{"compound": "magnesium tin sulfide (MgSnS₂)", "space_group": "P4/mmm", "system": "(110) surface, 8.4 Å thick film", "method": "GGA-PBE", "remark": "doubtful", "DOS within ~0.2 eV of EF [states/eV per atom]": 0.052}
{"compound": "zirconium oxide (ZrO₂)", "system": "film with its surfaces parallel to the (100) planes, ~10 Å thick", "method": "GGA-PBEsol", "ionization energy [eV]": 7.34}
{"compound": "Ni", "space_group": "Fm-3m", "system": "(111) surface, 12.2 Å film", "expt.": "Ni (Fm-3m): mean surface energy = 1.73 J/m²", "method": "GGA-PBE", "γ_surf [J m-2]": 1.91}
{"compound": "lanthanum yttrium oxide (LaYO₃)", "space_group": "P3m1", "system": "(112̄0) surface, 3.8 Å thick film", "method": "GGA-PBE", "ionization energy [eV]": 4.45}
{"compound": "In3PAs2", "space_group": "P3m1", "system": "(11-20) surface, 8.5 Å film", "method": "HSEsol", "ionization energy [eV]": 5.47}
{"compound": "ordered Sn₀.₇₅Ge₀.₂₅", "space_group": "P4̄m2", "method": "GGA-PBEsol", "DOS within ~0.4 eV of EF [states/eV per atom]": 0.106, "mixing energy relative to Ge and Sn in the Fd3̄m structure [meV atom⁻¹]": 32.52}
{"compound": "B2 ScCu(110) surface", "system": "18.5 Å thick film", "method": "revPBE", "DOS within ~0.2 eV of EF [states/eV per atom]": 0.824}
{"compound": "GeIn₂Te₄", "system": "iodine atom occupying a tellurium lattice site (ITe) (3-fold site) in a sheet, on 1 of 16 sublattice sites", "method": "r²SCAN", "remark": "doubtful", "workfunction [eV]": 5.08}
{"compound": "RuGeS", "space_group": "Pmn2₁", "method": "GGA-PBE", "computed largest energy gap near the Fermi level [eV]": 0.660, "computed ε(lowest unoccupied) − ε(highest occupied) [eV]": 0.660}
{"compound": "Y3Sc2In3N8", "space_group": "Pm", "system": "Ti substituting for Sc (site 2 of 2), 1 in 4", "method": "GGA-PBE", "unit-cell edge length a [Å]": 6.373, "cell length b [Å]": 3.678, "cell parameter along the c axis [Å]": 11.18, "average nearest-neighbor distance at the 4-coordinate dopant site [Å]": 2.007, "change in cell volume per atom [%]": -0.249}
{"compound": "magnesium iron oxide (MgFeO₂)", "space_group": "R3̄m", "method": "GGA-PBEsol", "net spin moment [μB per atom]": 1.00}
{"compound": "ordered Cs₂SiAs₀.₅P₁.₅", "space_group": "Cm", "method": "GGA-PBEsol", "ΔHf [eV per atom]": -0.51}
{"compound": "Co3Ni2Cu", "space_group": "P-3m1", "system": "Fe substituting for Co (next to 9 Co and 3 Ni), 16.7% Fe", "method": "GGA-PBE", "unit-cell edge length a [Å]": 2.500, "cell parameter along the c axis [Å]": 12.30, "average nearest-neighbor distance at the 12-coordinate dopant site [Å]": 2.511, "change in cell volume per atom [%]": 0.698}
{"compound": "BaSrTiSnO₆", "space_group": "I4̄", "method": "rigid-ion Morse (force field)", "remark": "doubtful", "mean atomic volume [Å3/atom]": 13.1}
{"compound": "alpha-Al₂O₃(0001) surface", "space_group": "R3̄c", "system": "6.6 Å thick film", "expt.": "Al2O3 (phase not stated): electron affinity = 1.35 eV", "method": "PBE0@PBE", "conduction band minimum below the vacuum level [eV]": 1.22}
{"compound": "ordered AlP₀.₆As₀.₄", "space_group": "R3m", "system": "sulfur atom occupying an arsenic lattice site (SAs) (site 1 of 2), on 1 of 8 sublattice sites", "method": "GGA-PBE", "unit-cell edge length a [Å]": 3.948, "cell parameter along the c axis [Å]": 48.17, "average nearest-neighbor distance at the 4-coordinate dopant site [Å]": 2.457, "change in cell volume per atom [%]": -0.996}
{"compound": "intermetallic WPb₂(0001) surface", "space_group": "P6₂22", "system": "5.1 Å thick film", "method": "DFT-LDA", "workfunction [eV]": 3.99}
{"compound": "orthorhombic PtSi(010) surface", "system": "5.5 Å thick film", "method": "PW91", "remark": "doubtful: it includes the strain energy of another functional's geometry", "γ_surf [J m-2]": 1.47}
{"compound": "indium gallium phosphide (In₂GaP₃)", "space_group": "P3m1", "system": "(112̄0) surface, 4.1 Å thick film", "method": "PBE0@PBE", "computed direct band gap [eV]": 3.402}
{"compound": "manganese iron nickel boride (MnFe₂NiB₂)", "space_group": "Fmm2", "system": "cobalt atom occupying a manganese lattice site (CoMn), on 1 of 6 sublattice sites", "method": "GGA-PBEsol", "DOS within ~0.4 eV of EF [states/eV per atom]": 0.777, "spin polarization near the Fermi level [%]": -3.41, "net spin magnetization integrated over the cell [μ_B]": 32.2, "largest atomic spin magnetic moment [μ_B]": 1.974}
{"compound": "MnP-type PdSi", "space_group": "Pnma", "system": "(010) surface, 8.7 Å film", "method": "GGA-PBEsol", "remark": "doubtful: it includes the strain energy of another functional's geometry", "γ_surf [J m-2]": 1.54}
{"compound": "CaB6", "space_group": "Pm-3m", "system": "(110) surface, 5.9 Å film", "method": "r²SCAN", "mean nearest-neighbour distance [Å]": 1.838, "geometric slab thickness excluding atomic radii [Å]": 4.627, "shortest interatomic distance [Å]": 1.634}
{"compound": "Ta3NbN4", "space_group": "C2", "method": "GGA-PBEsol", "mean atomic volume [Å3/atom]": 10.7}
{"compound": "Hf₂CSi", "space_group": "Pmn2₁", "system": "aluminum atom occupying a silicon lattice site (AlSi), on 1 of 8 sublattice sites", "method": "GGA-PBEsol", "unit-cell edge length a [Å]": 3.181, "cell length b [Å]": 7.119, "cell parameter along the c axis [Å]": 5.403, "average nearest-neighbor distance at the 9-coordinate dopant site [Å]": 2.750, "change in cell volume per atom [%]": -0.960}
{"compound": "chalcopyrite CuInSe2", "space_group": "I-42d", "system": "neutral Cu interstitial, 32-atom cell, from the pure elements", "method": "DFT-LDA", "remark": "doubtful: it includes the strain energy of another functional's geometry", "defect formation energy [eV]": 1.34}
{"compound": "diamond-cubic Ge", "space_group": "Fd-3m", "system": "(111) surface, 10.0 Å film, hydrogen-capped", "method": "HSE", "computed direct band gap [eV]": 1.019}
{"compound": "ordered Ta₀.₂₅Nb₀.₇₅Se₂", "space_group": "P3m1", "method": "DFT-LDA", "remark": "doubtful", "DOS within ~0.4 eV of EF [states/eV per atom]": 0.700}
{"compound": "indium telluride (In₇Te₁₀)", "space_group": "R32", "system": "neutral tellurium vacancy (VTe) (site 5 of 5), cell size N_atoms = 34", "method": "GGA-PBEsol", "average displacement of first-nearest-neighbor atoms away from the defect site [Å]": -0.507, "maximum host-atom displacement Δr_max [Å]": 0.565}
{"compound": "Ga5AlN6", "space_group": "P31m", "system": "(10-10) surface, 4.8 Å film", "method": "MACE-MPA-0 (machine-learned potential)", "γ_surf [J m-2]": 1.65}
{"compound": "silver aluminum chloride (AgAlCl₄)", "space_group": "C2/m", "system": "ultrathin sheet, number of layers: 1", "method": "HSE06@PBE", "computed direct band gap [eV]": 4.937}
{"compound": "niobium tungsten silicide (NbW₂Si₆)", "space_group": "C2/m", "system": "(110) surface, 8.6 Å thick film", "method": "GGA-PBE", "mean nearest-neighbour distance [Å]": 2.526, "geometric slab thickness excluding atomic radii [Å]": 8.127, "shortest interatomic distance [Å]": 2.426}
{"compound": "CdI2-type SnSe₂", "expt.": "formation enthalpy = -0.43 eV/atom (298 K, thermochemical tables)", "method": "PBE+D3(BJ)", "ΔHf [eV per atom]": -0.37}